Computed values

Within r2SCAN, Mn4S3Se in Cm (remark: not the ground state) is found to have a volume of 23.3 Å³ per atom.

Ca4As2BrI in R-3m was studied in PBEsol, where its volume equals 28.6 Å³ per atom.

Within vdW-DF3-opt1, Ti5WZn2 in I4/mmm is found to have a volume of 15.5 Å³ per atom.

Co2HfGa in P4/mmm ((001) plane strained biaxially by -1.5%) was studied in PBEsol, where its volume equals 13.1 Å³ per atom.

Within PET-OMAD-S (machine-learned potential), ZnGaAlSe3Te in P1 is found to have a volume of 25.1 Å³ per atom.

Within WC, RuRh3Au4 in C222 is found to have a volume of 15.4 Å³ per atom.

AlSbO3 in R3m was studied in PBEsol, where its volume equals 11.2 Å³ per atom.

Within PET-OMat-S (machine-learned potential), Fe2Mn3Ni in C2/m (remark: not the ground state) is found to have a volume of 10.7 Å³ per atom.

Within GFN1-xTB (tight binding), In3P2As in I-4m2 is found to have a volume of 27.0 Å³ per atom.

Within PET-OMat-S (machine-learned potential), Ti2ZnSn in C2/m is found to have a volume of 17.3 Å³ per atom.

Mo3Ru2Cu in P4/mmm was studied in PBEsol, where its volume equals 14.1 Å³ per atom.

Sr3Ga2As4 in C2/m was studied in PET-OMAD-S (machine-learned potential), where its volume equals 25.6 Å³ per atom.

TaMo8 in I4/mmm (pressure: 1.5 GPa) was studied in MACE-MPA-0 (machine-learned potential), where its volume equals 15.9 Å³ per atom.

Y2CN2O2 in P-3m1 was studied in r2SCAN, where its volume equals 13.9 Å³ per atom.

CdIn2Se4 in I4/m was studied in PET-OMAD-S (machine-learned potential), where its volume equals 28.0 Å³ per atom.

Within r2SCAN-L, TiRuRhMg in F-43m is found to have a volume of 14.6 Å³ per atom.

Within HSE06+D3(BJ), LaHCl2 in R3m is found to have a volume of 21.6 Å³ per atom.

Within MS-B86bl, HfSnS4 in Pnc2 is found to have a volume of 22.5 Å³ per atom.

ScHfRuPt in F-43m was studied in LDA, where its volume equals 16.4 Å³ per atom.

Within PET-MAD-S 1.6+D3(BJ) (machine-learned potential), Li2TiF6 in P-31m is found to have a volume of 9.9 Å³ per atom. As measured, Li2TiF6 (P42/mnm) has a volume of 10.64 Å³/atom (diffraction).

SiO2 in P6322 (ε_[0001] = +2.4%, uniaxial) was studied in PET-OMAD-S (machine-learned potential), where its volume equals 16.1 Å³ per atom. As measured, unstrained SiO2 (P3121) has a volume of 12.62 Å³/atom (diffraction).

AlInV2O8 in C2/m was studied in AM05, where its volume equals 12.3 Å³ per atom.

Within r2SCAN, Cd6S4SeTe in P3m1 is found to have a volume of 27.5 Å³ per atom.

CaMg2As2O8 in P-3 was studied in PBEsol, where its volume equals 14.6 Å³ per atom.